Simulation summary

- Ti4Pt3PdSi8 [#6]: PET-OMat-S (machine-learned potential) bulk modulus 130 GPa
- AlYO3 [P3m1]: MACE-MPA-0 (machine-learned potential) (remark: doubtful: it relaxed to a cell whose proportions differ from the given one's by over 8%) bulk modulus 83 GPa [lab value: AlYO3 (Pnma): bulk modulus 192 GPa (isothermal equation of state from diffraction to 8.8 GPa)]
- MgCd2ZnTe4 [I-4]: PET-OMAD-S+D3(BJ) (machine-learned potential) bulk modulus 45 GPa
- Hg6S2Se3Te [P3m1]: Stillinger-Weber (force field) bulk modulus 54 GPa
- Y3TlP4 [#221]: DFT-LDA bulk modulus 91 GPa
- Sr2CuTeO6 [I4/m]: r²SCAN+rVV10 bulk modulus 139 GPa
- In2GaSb2Bi [#8]: PET-MAD-S 1.6 (machine-learned potential) bulk modulus 40 GPa
- wolfram [#229]: GGA-PBEsol bulk modulus 325 GPa [lab value: bulk modulus 323 GPa (298 K)]
- GaAlNAs [#25]: PET-MAD-S 1.6 (machine-learned potential) bulk modulus 107 GPa
- rhombohedral elemental antimony: GGA-PBE bulk modulus 35 GPa [lab value: bulk modulus 39.7 GPa (298 K, high-pressure X-ray diffraction)]
- FePtPdNi [Pmmm]: PET-OMat-S (machine-learned potential) bulk modulus 141 GPa
- rocksalt indium monoantimonide [#225]: r²SCAN bulk modulus 55 GPa [lab value: InSb (zincblende, F-43m): bulk modulus 47 GPa]
- LaAl2Pb2 [#164]: SevenNet-l3i5 (machine-learned potential) bulk modulus 47 GPa
- FePd3Ni3Al [#115]: PET-OMat-S (machine-learned potential) bulk modulus 152 GPa
- Cd6S3Se2Te [#8]: PET-OMat-S (machine-learned potential) bulk modulus 46 GPa
- In2GaAlSb4 [#115]: PET-OMat-S+D3(BJ) (machine-learned potential) bulk modulus 45 GPa